Q: What does DD-RSH-CAM give for RbBiS2 [R3m]?
A: The calculated band gap is 2.21 eV.
When RbBiS2 (R-3m) is measured, the band gap is 1.36 eV (300 K, thermal gap).

Q: What does SCAN+rVV10 give for Ti8GaN4 [I4/m]?
A: The calculated band gap is 0.00 eV.

Q: What does WC give for Ni5ZnAl2 [Cmmm]?
A: The calculated band gap is 0.00 eV.

Q: What does HSE06 hybrid DFT give for AuBi [P63/mmc]?
A: The calculated band gap is 0.00 eV.

Task: estimate the PBEsol+DMFT result for wolframite-type NiMoO4 [P2/c] (+1.6% uniaxial strain along [010], other dimensions held).
Answer: calculated band gap 2.59 eV
When unstrained NiMoO4 (P2/c) is measured, the band gap is 1.7 eV (polycrystal, 295 K, optical reflectance edge).

Task: estimate the PBE0 result for SnGa2Te [I-42d].
Answer: calculated band gap 1.15 eV

Q: What does HSE06 hybrid DFT give for alpha-zinc pyrovanadate [C2/c] (under 4.5 GPa pressure)?
A: The calculated band gap is 3.40 eV.

Q: What does MS2 give for Ga3Se2S [P3m1] (-1.5% biaxial strain in the (0001) plane)?
A: The calculated band gap is 1.74 eV.

Task: estimate the mBJ result for In2AlP3 [Imm2] (on the lattice of In2AlAs3).
Answer: calculated band gap 1.57 eV

Task: estimate the DFT-LDA result for Sn2HfS4Se2 [Cm].
Answer: calculated band gap 0.41 eV

Q: What does AK13 give for Mn2Cd2SSe3 [P1] (uniaxial strain ∥ [001]: -1.2%)?
A: The calculated band gap is 2.81 eV.

Q: What does r2SCAN0 give for ScGa3N4 [P-43m] (on the lattice of ScAl3N4)?
A: The calculated band gap is 5.12 eV.

Q: What does r2SCAN meta-GGA give for Sn2NiCo6Si2 [P3m1] (at the lattice parameters of Co6NiGe2Si2)?
A: The calculated band gap is 0.00 eV.

Q: What does HSE06 hybrid DFT give for Sn2Te3 [R-3m]?
A: The calculated band gap is 0.00 eV.

Task: estimate the PBE0 result for Zn2GePbP4 [I-4].
Answer: calculated band gap 1.72 eV

Q: What does DFT (PBEsol) give for In2LaNaCl6 [R3]?
A: The calculated band gap is 3.46 eV.